Formula  Symmetry  System  Functional  Remark  Result  expt.
tetragonal ordered Ge0.5Si0.5O2  I-4  (110) in-plane biaxial strain of -1.5%  DFT (PBE)  -  theoretical direct gap E_g,dir 4.621 eV  -
trigonal AgInAu2Sn  P3m1  (10-10) in-plane biaxial strain of -1.2%  PET-OMat-S (machine-learned potential)  -  ΔE vs. the undeformed cell 0.175 meV per atom; average in-plane stress (tensile positive) -0.100 GPa  -
orthorhombic ordered ZnSe0.6Te0.4  Imm2  -1% uniaxial strain parallel to [001]  DFT (r2SCAN)  -  theoretical direct gap E_g,dir 1.384 eV  -
AlN  -  (0001) in-plane biaxial strain of +1.5%  DFT (PBEsol)  -  volume 10.7 Å3/atom  unstrained AlN (P63mc): volume 10.43 Å³/atom (diffraction)
B3PAs2  Imm2  -  GW (G0W0@PBE)  -  theoretical band gap 1.82 eV  -
tetragonal KLaIrO4  I4mm  -  SevenNet-l3i5 (machine-learned potential)  -  Voigt–Reuss–Hill shear modulus 47.92 GPa; VRH-averaged elastic modulus E 127.1 GPa; C11 216.3 GPa; C12 47.97 GPa; C13 82.93 GPa; C33 246.4 GPa  -
trigonal ZrSi3C4  P3m1  -  MACE-MPA-0 (machine-learned potential)  -  lowest q = 0 optical phonon frequency ν_opt (minus sign if imaginary) 68.79 cm⁻¹  -
orthorhombic Si2CGe  Pmm2  -  DFT (PBE)  -  electronic DOS in a window of about ±0.2 eV centered on the Fermi energy 0.127 states/eV per atom  -
tetragonal HfNbSi2O8  I-4m2  -  MACE-MPA-0 (machine-learned potential)  -  bulk elastic modulus 204 GPa  -
RhSn  P213  +1% uniaxial strain along [110], other dimensions held  DFT (r2SCAN)  doubtful  electronic DOS in a window of about ±0.2 eV centered on the Fermi energy 0.233 states/eV per atom  -
zinc-blende CdS  -  -  TPSS  -  volume 26.1 Å3/atom  volume 24.81 Å³/atom (diffraction)
monoclinic Cs2Ge2Cl3Br3  Cm  under +2.25% shear between [001] and [010]  PET-OMAD-S (machine-learned potential)  -  ΔE vs. the undeformed cell 0.273 meV per atom; shear stress τ 0.128 GPa  -